Computed values

* IrNi3 (Pmm2): MACE-MPA-0 (machine-learned potential) compression modulus 242 GPa
* cubic perovskite SrTiO3, uniaxially strained by -1% along [001]: DFT-r2SCAN elastic strain energy 1.204 meV per atom, uniaxial stress σ (positive in tension) -3.161 GPa
* CsTlIBr (P4/mmm): DFT-HSE06 calculated band-gap energy 3.42 eV
* Na2AuAlCl6 (P4/mmm): DFT-PBEsol calculated band-gap energy 0.00 eV
* GaSe, 2D sheet: DFT-PBE mean NN distance 2.489 Å, distance between the outermost atomic planes 4.836 Å, a-axis length 3.820 Å, average nearest-neighbor distance at the 3-coordinate Se site 2.501 Å
* hexagonal diamond (C): DFT-PBEsol (remark: without LO-TO splitting) highest phonon wavenumber at q = 0 (without LO–TO splitting) 1337 cm^-1 [experiment: C (diamond, Fd-3m): highest zone-centre phonon = 1333 cm⁻¹ (single crystal, confocal micro-Raman)]
* ordered GaTe0.25Se0.75 (P3m1), uniaxially strained by +2.4% along [11-20]: vdW-DF-cx elastic strain energy 3.656 meV per atom, uniaxial stress σ (positive in tension) 1.625 GPa
* PtPdGeSi (Pmc21), uniaxially strained by -0.8% along [001]: DFT-PBEsol average volume per atom 15.3 Å³/atom